DFT results

Cs3SrBiZrTe3 (space group P-1) by DFT (r2SCAN) → BTE-calculated LTC along the a axis at 300 K using r2SCAN 0.28 W m⁻¹ K⁻¹, BTE-calculated b-direction phonon thermal conductivity κph at 300 K in r2SCAN 0.29 W m⁻¹ K⁻¹, lattice contribution to the c-axis thermal conductivity at 300 K from Boltzmann transport theory at the r2SCAN level 0.28 W m⁻¹ K⁻¹, Λ at κ_cum/κL = 0.5 (r2SCAN phonon BTE, 300 K) 8.9 nm, isotropic average of the lattice thermal conductivity tensor at 300 K without isotopic disorder (phonon Boltzmann equation, r2SCAN meta-GGA) 0.28 W m⁻¹ K⁻¹, 4ph scattering rate Γ_4ph normalised by the total rate for heat-carrying modes at 300 K (BTE with r2SCAN force constants) 12.9 %
wurtzite AlN (space group P6₃mc, #186) by DFT (r2SCAN) → BTE-calculated LTC along the a axis at 300 K using r2SCAN 349.45 W m⁻¹ K⁻¹, BTE-calculated b-direction phonon thermal conductivity κph at 300 K in r2SCAN 349.45 W m⁻¹ K⁻¹, lattice contribution to the c-axis thermal conductivity at 300 K from Boltzmann transport theory at the r2SCAN level 311.56 W m⁻¹ K⁻¹, Λ at κ_cum/κL = 0.5 (r2SCAN phonon BTE, 300 K) 272.6 nm, isotropic average of the lattice thermal conductivity tensor at 300 K without isotopic disorder (phonon Boltzmann equation, r2SCAN meta-GGA) 337.14 W m⁻¹ K⁻¹, 4ph scattering rate Γ_4ph normalised by the total rate for heat-carrying modes at 300 K (BTE with r2SCAN force constants) 2.1 %; vs lab value: thermal conductivity 170 W/(m K) (packaging ceramic), thermal conductivity 285 W/(m K) (295 K)
MoTe2 (space group P63/mmc) by r²SCAN+rVV10 → BTE-calculated LTC along the a axis at 300 K using r2SCAN 26.17 W m⁻¹ K⁻¹, BTE-calculated b-direction phonon thermal conductivity κph at 300 K in r2SCAN 26.17 W m⁻¹ K⁻¹, lattice contribution to the c-axis thermal conductivity at 300 K from Boltzmann transport theory at the r2SCAN level 2.42 W m⁻¹ K⁻¹, Λ at κ_cum/κL = 0.5 (r2SCAN phonon BTE, 300 K) 99.4 nm, isotropic average of the lattice thermal conductivity tensor at 300 K without isotopic disorder (phonon Boltzmann equation, r2SCAN meta-GGA) 19.52 W m⁻¹ K⁻¹, 4ph scattering rate Γ_4ph normalised by the total rate for heat-carrying modes at 300 K (BTE with r2SCAN force constants) 3.0 %; vs lab value: thermal conductivity 19 W/(m K) (single crystal, in the basal plane, 300 K, beam-offset TDTR), thermal conductivity 2.5 W/(m K) (single crystal, along c, 300 K, TDTR)
Cs₂HgSnTe₄ (space group P4/nbm, #125) by r²SCAN+rVV10 → BTE-calculated LTC along the a axis at 300 K using r2SCAN 0.50 W m⁻¹ K⁻¹, BTE-calculated b-direction phonon thermal conductivity κph at 300 K in r2SCAN 0.50 W m⁻¹ K⁻¹, lattice contribution to the c-axis thermal conductivity at 300 K from Boltzmann transport theory at the r2SCAN level 0.83 W m⁻¹ K⁻¹, Λ at κ_cum/κL = 0.5 (r2SCAN phonon BTE, 300 K) 15.7 nm, isotropic average of the lattice thermal conductivity tensor at 300 K without isotopic disorder (phonon Boltzmann equation, r2SCAN meta-GGA) 0.61 W m⁻¹ K⁻¹, 4ph scattering rate Γ_4ph normalised by the total rate for heat-carrying modes at 300 K (BTE with r2SCAN force constants) 14.0 %
BaCuScS3 (space group Cmcm) by DFT (r2SCAN) → BTE-calculated LTC along the a axis at 300 K using r2SCAN 4.31 W m⁻¹ K⁻¹, BTE-calculated b-direction phonon thermal conductivity κph at 300 K in r2SCAN 2.37 W m⁻¹ K⁻¹, lattice contribution to the c-axis thermal conductivity at 300 K from Boltzmann transport theory at the r2SCAN level 2.76 W m⁻¹ K⁻¹, Λ at κ_cum/κL = 0.5 (r2SCAN phonon BTE, 300 K) 16.8 nm, isotropic average of the lattice thermal conductivity tensor at 300 K without isotopic disorder (phonon Boltzmann equation, r2SCAN meta-GGA) 3.17 W m⁻¹ K⁻¹, 4ph scattering rate Γ_4ph normalised by the total rate for heat-carrying modes at 300 K (BTE with r2SCAN force constants) 8.6 %
ordered Mg₀.₇₅Cd₀.₂₅Se (space group P4̄3m, #215) by r²SCAN+rVV10 → BTE-calculated LTC along the a axis at 300 K using r2SCAN 8.50 W m⁻¹ K⁻¹, BTE-calculated b-direction phonon thermal conductivity κph at 300 K in r2SCAN 8.50 W m⁻¹ K⁻¹, lattice contribution to the c-axis thermal conductivity at 300 K from Boltzmann transport theory at the r2SCAN level 8.50 W m⁻¹ K⁻¹, Λ at κ_cum/κL = 0.5 (r2SCAN phonon BTE, 300 K) 92.7 nm, isotropic average of the lattice thermal conductivity tensor at 300 K without isotopic disorder (phonon Boltzmann equation, r2SCAN meta-GGA) 8.86 W m⁻¹ K⁻¹, four-phonon contribution to the total scattering rate of heat-carrying phonons at 300 K (dispersion-corrected r2SCAN) 17 %
Cu₂Pt₄SiB₂S₁₀ (space group P222₁, #17) by DFT (r2SCAN) → BTE-calculated LTC along the a axis at 300 K using r2SCAN 18.53 W m⁻¹ K⁻¹, BTE-calculated b-direction phonon thermal conductivity κph at 300 K in r2SCAN 5.89 W m⁻¹ K⁻¹, lattice contribution to the c-axis thermal conductivity at 300 K from Boltzmann transport theory at the r2SCAN level 18.38 W m⁻¹ K⁻¹, Λ at κ_cum/κL = 0.5 (r2SCAN phonon BTE, 300 K) 170.0 nm, isotropic average of the lattice thermal conductivity tensor at 300 K without isotopic disorder (phonon Boltzmann equation, r2SCAN meta-GGA) 14.64 W m⁻¹ K⁻¹, 4ph scattering rate Γ_4ph normalised by the total rate for heat-carrying modes at 300 K (BTE with r2SCAN force constants) 5.7 %
In2TeSe2 (space group I41md) by r²SCAN+rVV10 → BTE-calculated LTC along the a axis at 300 K using r2SCAN 1.23 W m⁻¹ K⁻¹, BTE-calculated b-direction phonon thermal conductivity κph at 300 K in r2SCAN 1.23 W m⁻¹ K⁻¹, lattice contribution to the c-axis thermal conductivity at 300 K from Boltzmann transport theory at the r2SCAN level 1.20 W m⁻¹ K⁻¹, Λ at κ_cum/κL = 0.5 (r2SCAN phonon BTE, 300 K) 43.2 nm, isotropic average of the lattice thermal conductivity tensor at 300 K without isotopic disorder (phonon Boltzmann equation, r2SCAN meta-GGA) 1.23 W m⁻¹ K⁻¹, 4ph scattering rate Γ_4ph normalised by the total rate for heat-carrying modes at 300 K (BTE with r2SCAN force constants) 23.7 %
SnGeSeS (space group R3m, #160) by r²SCAN+rVV10 → BTE-calculated LTC along the a axis at 300 K using r2SCAN 6.76 W m⁻¹ K⁻¹, BTE-calculated b-direction phonon thermal conductivity κph at 300 K in r2SCAN 6.76 W m⁻¹ K⁻¹, lattice contribution to the c-axis thermal conductivity at 300 K from Boltzmann transport theory at the r2SCAN level 0.95 W m⁻¹ K⁻¹, Λ at κ_cum/κL = 0.5 (r2SCAN phonon BTE, 300 K) 28.9 nm, isotropic average of the lattice thermal conductivity tensor at 300 K without isotopic disorder (phonon Boltzmann equation, r2SCAN meta-GGA) 4.93 W m⁻¹ K⁻¹, 4ph scattering rate Γ_4ph normalised by the total rate for heat-carrying modes at 300 K (BTE with r2SCAN force constants) 6.5 %
gamma-TaON by DFT (r2SCAN) → BTE-calculated LTC along the a axis at 300 K using r2SCAN 6.73 W m⁻¹ K⁻¹, BTE-calculated b-direction phonon thermal conductivity κph at 300 K in r2SCAN 12.30 W m⁻¹ K⁻¹, lattice contribution to the c-axis thermal conductivity at 300 K from Boltzmann transport theory at the r2SCAN level 6.79 W m⁻¹ K⁻¹, Λ at κ_cum/κL = 0.5 (r2SCAN phonon BTE, 300 K) 44.6 nm, isotropic average of the lattice thermal conductivity tensor at 300 K without isotopic disorder (phonon Boltzmann equation, r2SCAN meta-GGA) 8.63 W m⁻¹ K⁻¹, 4ph scattering rate Γ_4ph normalised by the total rate for heat-carrying modes at 300 K (BTE with r2SCAN force constants) 7.0 %
MgZrO₃ (space group R3c, #161) by DFT (r2SCAN) → BTE-calculated LTC along the a axis at 300 K using r2SCAN 10.27 W m⁻¹ K⁻¹, BTE-calculated b-direction phonon thermal conductivity κph at 300 K in r2SCAN 10.27 W m⁻¹ K⁻¹, lattice contribution to the c-axis thermal conductivity at 300 K from Boltzmann transport theory at the r2SCAN level 11.26 W m⁻¹ K⁻¹, Λ at κ_cum/κL = 0.5 (r2SCAN phonon BTE, 300 K) 50.5 nm, isotropic average of the lattice thermal conductivity tensor at 300 K without isotopic disorder (phonon Boltzmann equation, r2SCAN meta-GGA) 10.75 W m⁻¹ K⁻¹, 4ph scattering rate Γ_4ph normalised by the total rate for heat-carrying modes at 300 K (BTE with r2SCAN force constants) 3.3 %
Ga₇BN₈ (space group Cm, #8) by DFT (r2SCAN) → BTE-calculated LTC along the a axis at 300 K using r2SCAN 47.06 W m⁻¹ K⁻¹, BTE-calculated b-direction phonon thermal conductivity κph at 300 K in r2SCAN 48.69 W m⁻¹ K⁻¹, lattice contribution to the c-axis thermal conductivity at 300 K from Boltzmann transport theory at the r2SCAN level 46.93 W m⁻¹ K⁻¹, Λ at κ_cum/κL = 0.5 (r2SCAN phonon BTE, 300 K) 207.7 nm, isotropic average of the lattice thermal conductivity tensor at 300 K without isotopic disorder (phonon Boltzmann equation, r2SCAN meta-GGA) 51.71 W m⁻¹ K⁻¹, 4ph scattering rate Γ_4ph normalised by the total rate for heat-carrying modes at 300 K (BTE with r2SCAN force constants) 2.5 %